DFT results

## Al4CoSc5 (space group P4/mmm)
r²SCAN results
mean interband ε2 from 800 to 2500 nm: 24

## YPdAs (space group P63/mmc)
r²SCAN results
volume: 20 Å³/atom

## MoTe8W3 (space group P-6m2)
r2SCAN+rVV10 results
electrons per atom (filled shells, W 5d): 5.2
band centre from the valence band top (filled shells, W 5d): -2.47 eV
electrons per atom (filled shells, Mo 4d): 5.4
band centre from the valence band top (filled shells, Mo 4d): -2.38 eV
electrons per atom (filled shells, Te 5s): 1.8
band centre from the valence band top (filled shells, Te 5s): -11.43 eV

## Cr2GaMn (space group Imm2)
r²SCAN results
mean Bader charge (Cr): 0.28 e
mean Bader charge (Mn): 0.02 e
mean Bader charge (Ga): -0.58 e

## Ba2Ca15Sr2 (space group R-3m)
r²SCAN results
volume: 50 Å³/atom

## BaGaAlO4 (space group C2)
HSE results
computed least direct gap: 5.35 eV
computed band gap with spin-orbit coupling: 5.35 eV

## CaY5Mg4 (space group P4/mmm)
r²SCAN results
site moments (Ca): 0.04 μB

## MnS2Zn (space group R3m)
r²SCAN results
energy above hull: 16 meV/atom
cohesive energy: 3.69 eV/atom
density: 3.74 g/cm³

## Rb3S6TbY2 (space group C2/m)
r2SCAN+rVV10 results
hole mass (along b): 0.67 m_e
hole mass (along a): 0.67 m_e
hole mass (normal to the ab plane): 4.5 m_e

## Au6Ge2Mg (space group C2/m)
HSE results
computed band gap: 0.0 eV

## B2HfRu5V2 (space group P4/mbm)
r²SCAN results
mean Bader charge (Hf): 1.46 e
mean Bader charge (V): 1.22 e
mean Bader charge (Ru): -0.71 e
mean Bader charge (B): -0.17 e

## Co3FO5 (space group P2/m)
r2SCAN+U results
magnetisation: 0.30 T
spin polarisation at Fermi level: -100 %

## RbSSe2Sn (space group P-1)
r2SCAN+rVV10 shifted to the HSE06 gap results
refractive index at long wavelengths: 2.42
electronic permittivity: 5.87
refractive index at 589 nm: 2.68
birefringence at long wavelengths: 0.368
birefringence at 589 nm: 0.514
onset of direct absorption at 1 per μm: 2.28 eV

## C8H9BO5 (space group P-1)
r2SCAN+rVV10 results
volume: 9 Å³/atom
lab value: volume 9.34 Å³/atom (100 K, diffraction)

## FMnO (space group P4_12_12)
r2SCAN+U results
Curie temperature: 132 K
mean field temperature: 182 K
Curie Weiss temperature: 182 K
magnon bandwidth: 36 meV
spin wave stiffness: 43 meV Å²
exchange stiffness: 2.1 pJ/m

## AlCo3Sc2 (space group R-3m)
r²SCAN results
nearest neighbours (Co–Co): 2.47 Å
nearest neighbours (Co–Al): 2.52 Å
nearest neighbours (Sc–Co): 2.88 Å